DFT results

rutile magnesium fluoride (No. 136) by DFT-PBEsol => calculated band gap 6.92 eV; vs experiment: optical gap = 11.8 eV (single crystal)
D03 Fe3Ga(110) slab, 4.0 Å thin film by DFT-PBE => calculated band gap 0.00 eV
AuCu2(11-20) slab (No. 164), 6.8 Å thin film by PBE+D3(BJ) => calculated band gap 0.00 eV
β-MoO3 (P21/c) by B3LYP => calculated band gap 3.22 eV; vs experiment: MoO3 (Pnma): optical gap = 3.05 eV (direct edge, optical spectra)
Sb2SeTe2 (No. 160), two-dimensional crystal, 2L by HSE06@PBE => calculated band gap 0.61 eV; vs experiment: bulk Sb2SeTe2 (alloy, R-3m): band gap = 0.42 eV (98 K, FTIR)
ScGeSbTe4 (No. 160), two-dimensional crystal, 2L by RPBE => calculated band gap 0.19 eV
AlGa3N4 (P-43m) by r2SCAN+D3(BJ) => calculated band gap 2.85 eV; vs experiment: Al0.25Ga0.75N (alloy, amorphous): optical gap = 4.1 eV (film, from transmission cutoff near 300 nm, UV-visible transmission)
HfGeSiN4 (No. 24) by r2SCAN+rVV10 => calculated band gap 3.16 eV
magnesia(110) slab, 17.9 Å thin film by revPBE => calculated band gap 2.27 eV; vs experiment: bulk MgO (rocksalt, Fm-3m): band gap = 7.5 eV (approximate value)
CaF2-type cobalt disilicide(110) slab, 11.3 Å thin film by DFT-PBEsol => calculated band gap 0.00 eV
Zr6CoAlSb (P-62m) by DFT-r2SCAN => calculated band gap 0.00 eV
2H-tin(IV) sulfide, two-dimensional crystal, 1-layer by HSEsol => calculated band gap 2.31 eV; vs experiment: SnS2 (P-3m1): band gap = 2.27 eV (monolayer)